Task: estimate the revTPSS result for CsYCdSe3 (cesium yttrium cadmium selenide) [Cmcm, no. 63].
Answer: cell parameter a 4.262 Å, b 16.173 Å and unit-cell parameter c 11.077 Å
As measured, CsYCdSe3 (Cmcm) has a = 4.239, b = 15.819, c = 11.064 Å (153 K, diffraction, on the paper's own axes).

Q: What does r²SCAN-L give for antiperovskite tetrairon mononitride?
A: The cell parameter a is 3.801 Å.
As measured, Fe4N (Pm-3m) has a = 3.795 Å (antiperovskite, bulk).

Task: estimate the r²SCAN+rVV10 result for FeB-type YPt [Pnma].
Answer: cell parameter a 7.029 Å, b 4.481 Å and unit-cell parameter c 5.532 Å

Task: estimate the revPBE result for iridarsenite (iridium diarsenide).
Answer: cell parameter a 6.159 Å, b 6.165 Å, unit-cell parameter c 6.262 Å and angle β between lattice vectors a and c 112.95 °
When it is measured, a = 6.055, b = 6.072, c = 6.159 Å (powder, on the paper's own axes).